Simulation summary

r²SCAN run on Ga2Br2Cl (space group P-1) finished: non-SOC r2SCAN band gap = 1.94 eV
r²SCAN run on CaZnO2 (space group P3121) finished: non-SOC r2SCAN band gap = 2.93 eV
r²SCAN run on RhAcSr3O6 (space group R-3c) finished: non-SOC r2SCAN band gap = 2.21 eV
r²SCAN run on TiLi2Rb3F9 (space group P-3m1) finished: non-SOC r2SCAN band gap = 3.92 eV
r²SCAN run on C18H24N2O4 (space group P-1) finished: non-SOC r2SCAN band gap = 4.17 eV
r²SCAN run on HfCoCuS4 (space group Imma) finished: non-SOC r2SCAN band gap = 0.33 eV
r²SCAN run on TlLiCsBr3 (space group P2_1/m) finished: non-SOC r2SCAN band gap = 4.01 eV
r²SCAN run on K2SbClF6 (space group P1) finished: non-SOC r2SCAN band gap = 2.90 eV
r²SCAN run on BiSr2RbO5 (space group Immm) finished: non-SOC r2SCAN band gap = 1.81 eV
r²SCAN run on HfAg2Tl2Te4 (space group C2/m) finished: non-SOC r2SCAN band gap = 0.31 eV
r²SCAN run on ZnYCsSe3 (space group Cmcm) finished: non-SOC r2SCAN band gap = 2.59 eV [measured: band gap 2.29 eV ((001) face, optical)]
r²SCAN run on Hg2Zn2O2(SO4)2·H2O (space group Pbcm) finished: non-SOC r2SCAN band gap = 2.68 eV
r²SCAN run on MgLa6Ge2S14 (space group P3) finished: non-SOC r2SCAN band gap = 2.32 eV
r²SCAN run on C8H12BiCu2I5N4 (space group P-1) finished: non-SOC r2SCAN band gap = 2.26 eV
r²SCAN run on Mo4BiAgO14 (space group I4) finished: non-SOC r2SCAN band gap = 2.82 eV
r²SCAN run on Li4AsF (space group Cmc2_1) finished: non-SOC r2SCAN band gap = 2.36 eV
r²SCAN run on C20H22O4 (space group C2) finished: non-SOC r2SCAN band gap = 1.63 eV
r²SCAN run on Sc2NiPdSb2 (space group Pm) finished: non-SOC r2SCAN band gap = 0.17 eV
r²SCAN run on NbCu2CsTe4 (space group Pna2_1) finished: non-SOC r2SCAN band gap = 1.19 eV
r²SCAN run on GaScAg2Se4 (space group I-4) finished: non-SOC r2SCAN band gap = 1.80 eV
r²SCAN run on ScNa2Cl5 (space group Cmcm) finished: non-SOC r2SCAN band gap = 3.97 eV
r²SCAN run on demicheleite-(Br) (BiSBr) finished: non-SOC r2SCAN band gap = 2.30 eV [measured: band gap 1.88 eV (SbSI type)]
r²SCAN run on C6H6O4 (space group P2_1/m) finished: non-SOC r2SCAN band gap = 4.35 eV
r²SCAN run on LuSrGe4N7 (space group P6_3mc) finished: non-SOC r2SCAN band gap = 2.11 eV
r²SCAN run on AuNa2KS2 (space group Pnnm) finished: non-SOC r2SCAN band gap = 3.00 eV
r²SCAN run on AlRhTiMg (space group F-43m) finished: non-SOC r2SCAN band gap = 0.87 eV
r²SCAN run on BaBAsO5 (space group P3_121) finished: non-SOC r2SCAN band gap = 4.58 eV
r²SCAN run on BiBaLi (space group P6_3/mmc) finished: non-SOC r2SCAN band gap = 0.94 eV
r²SCAN run on SrB2S4 (space group Cc) finished: non-SOC r2SCAN band gap = 3.02 eV
r²SCAN run on C4H10N4O2 (space group C2/c) finished: non-SOC r2SCAN band gap = 3.18 eV
r²SCAN run on NaKSe5 (space group Cm) finished: non-SOC r2SCAN band gap = 0.77 eV
r²SCAN run on Mo2AgYO8 (space group C2/m) finished: non-SOC r2SCAN band gap = 2.57 eV